[DD-RSH-CAM] 6H-silicon carbide (P6_3mc), at 2.5 GPa: theoretical band gap = 3.14 eV; vs measured: SiC (6-layer polytype, P63mc) at ambient pressure: band gap 3.02 eV (an indirect gap, less the exciton's binding energy, at 4.2 K, by photoluminescence)
[HISS+SOC] Zr4NiCo (I422): theoretical band gap = 0.00 eV
[r2SCAN] bismuth niobate (C2/c), ε_biax = +2% in the (001) plane, all other strains zero: theoretical band gap = 3.10 eV; vs measured: unstrained BiNbO4 (phase not stated): band gap 3.5 eV
[PBEsol] Hf2TiRu3Al6 (Imm2): theoretical band gap = 0.19 eV
[r²SCAN+D3(BJ)-ATM+SOC] PdInAgCu (P4mm), on the lattice of PdAuAgCu: theoretical band gap = 0.00 eV
[revPBE0] SrCaBi2O6 (R3), -1.5% biaxial strain in the (10-10) plane: theoretical band gap = 4.18 eV
[revTPSS] Zr3N2 (R-3m), at 4.5 GPa: theoretical band gap = 0.00 eV
[PBEsol0] orthorhombic barium disilicide, ε_biax = +1.6% in the (010) plane, all other strains zero: theoretical band gap = 2.05 eV; vs measured: unstrained BaSi2 (Pnma): band gap 1.3 eV
[HISS] Pb2GeSSe2 (Imm2), on the lattice of Pb2SnSSe2: theoretical band gap = 1.11 eV
[GW (G0W0 from r²SCAN)] ZnO (P63mc), -1% biaxial strain in the (11-20) plane: theoretical band gap = 2.23 eV; vs measured: ZnO (phase not stated): band gap 3.4 eV (intrinsic, undoped)
[HSE06] C2SiGe3 (Cm): theoretical band gap = 0.00 eV
[DD-RSH-CAM] Au2CdZn3AlGaS8 (P1): theoretical band gap = 2.82 eV
[r²SCAN+SOC] HgZn4S5 (I-4), ε_biax = +1.6% in the (001) plane, all other strains zero: theoretical band gap = 1.77 eV
[HSE06] silver aluminium selenide (R-3m): theoretical band gap = 1.80 eV; vs measured: AgAlSe2 (chalcopyrite, I-42d): band gap 2.55 eV
[HSE06] MgScCu4 (F-43m), uniaxially strained by -2% along [111]: theoretical band gap = 0.00 eV
[DD-PBE0] CaCdHgF6 (Imm2), at the lattice parameters of SrCaHgF6: theoretical band gap = 6.58 eV